{"formula": "(11-20) ordered Hf0.5Zr0.5N surface", "sg": "No. 187", "case": "7.9-Å-thick slab", "xc": "vdW-DF-C09", "work function [eV]": 3.35}
{"formula": "NaNbO3", "sg": "No. 161", "measured": "NaNbO3 (orthorhombic perovskite, Pbcm): formation enthalpy -1299 kJ/mol (powder, 298 K, oxide melt solution calorimetry with thermochemical cycle)", "xc": "DFT-PBEsol", "heat of formation [eV per atom]": -2.58}